DFT results

SiSn [R-3m, #166], (10-11) surface plane, 3.6 Å film, hydrogen-capped / PBE / calculated smallest valence-to-conduction band gap at the same k-point: 1.662 eV
SnGeSTe [Cm, #8], (010) surface plane, 4.2 Å film / HSE06@PBE / calculated smallest valence-to-conduction band gap at the same k-point: 1.927 eV
Ca3BN3 [P4/mmm, #123] / PBE / calculated smallest valence-to-conduction band gap at the same k-point: 0.636 eV
SnGeO4 [Cmmm, #65] / r2SCAN / calculated smallest valence-to-conduction band gap at the same k-point: 1.671 eV
SrCaTe2 [P4/mmm, #123] / HSE06@PBE / calculated smallest valence-to-conduction band gap at the same k-point: 2.498 eV
GaS [P63mc, #186], 2D sheet, 3 layers / PBE+D3(BJ) / calculated smallest valence-to-conduction band gap at the same k-point: 1.959 eV [lab value: bulk GaS (phase not stated): smallest direct gap 3.05 eV (single crystal, 77 K)]
orthorhombic InS [Pnnm, #58], (001) surface plane, 7.9 Å film / HSE06@PBE / calculated smallest valence-to-conduction band gap at the same k-point: 2.043 eV [lab value: bulk InS (orthorhombic, Pnnm): smallest direct gap 2.58 eV (single crystal, 10 K, optical absorption)]
NbVO5 [Cm, #8], (010) surface plane, 3.7 Å film / LDA / calculated smallest valence-to-conduction band gap at the same k-point: 2.189 eV
Ag2LiCl2Br [P3m1], (11-20) surface, 3.8 Å film / LAK / calculated smallest valence-to-conduction band gap at the same k-point: 3.159 eV
Sc3AlN4 [C2/m], (010) surface, 6.2 Å film / r2SCAN (remark: doubtful: the cells may differ in a second way, such as a distortion that only some of them made, so their differences needn't come from the stated change) / calculated smallest valence-to-conduction band gap at the same k-point: 1.691 eV
GaPO4 [I-4], (100) surface, 7.4 Å film / HSE06@PBE / calculated smallest valence-to-conduction band gap at the same k-point: 5.062 eV [lab value: bulk GaPO4 (P3121): band gap 7.1 eV]
SnSiO4 [Cmmm, #65], (010) surface plane, 9.8 Å film / HSE06@PBE / calculated smallest valence-to-conduction band gap at the same k-point: 2.990 eV
GeSSe [P3m1], sheet, 3 layers / SCAN (remark: doubtful: the gap is so narrow that the bands may be crossed or inverted) / calculated smallest valence-to-conduction band gap at the same k-point: 0.630 eV
rock-salt RbF [Fm-3m], (001) surface, 16.8 Å film / HSE06@PBE / calculated smallest valence-to-conduction band gap at the same k-point: 6.874 eV [lab value: bulk RbF (Fm-3m): band gap 10.4 eV]
Cs2PdF6 [Fm-3m, #225], (110) surface plane, 9.5 Å film / r2SCAN / calculated smallest valence-to-conduction band gap at the same k-point: 2.565 eV
wurtzite BP, (10-10) surface plane, 16.5 Å film / PBEsol / calculated smallest valence-to-conduction band gap at the same k-point: 1.247 eV [lab value: BP (F-43m): smallest direct gap 4.25 eV (film, photo- and electroreflectance)]
In2GaAlAs4 [Cm], (010) surface, 10.4 Å film / HSE06@PBE / calculated smallest valence-to-conduction band gap at the same k-point: 1.570 eV
zinc-blende ZnS [F-43m, #216], (110) surface plane, 3.8 Å film / PBEsol / calculated smallest valence-to-conduction band gap at the same k-point: 2.822 eV [lab value: bulk ZnS (zincblende, F-43m): band gap 3.66 eV (300 K, direct)]
Al2SeS [P-3m1, #164], 2D sheet, 2 layers / HSE06@PBE / calculated smallest valence-to-conduction band gap at the same k-point: 3.331 eV
CsKS [F-43m, #216], (110) surface plane, 5.5 Å film / RPBE (remark: doubtful) / calculated smallest valence-to-conduction band gap at the same k-point: 2.171 eV
BiSi2TaO8 [I-4m2, #119] / HSE06@PBE / calculated smallest valence-to-conduction band gap at the same k-point: 3.120 eV
Li4SrN2 [I41/amd, #141], (110) surface plane, 5.4 Å film / HSE06+D3(BJ) (remark: doubtful: the step to a band edge, which was taken from another method's bands, may not hold here) / calculated smallest valence-to-conduction band gap at the same k-point: 0.152 eV
Bi2SSeTe [R3m], sheet, 3 layers / HSE06@PBE / calculated smallest valence-to-conduction band gap at the same k-point: 0.511 eV
SbBr3 [R-3], sheet, 2 layers / r2SCAN+D4 / calculated smallest valence-to-conduction band gap at the same k-point: 3.135 eV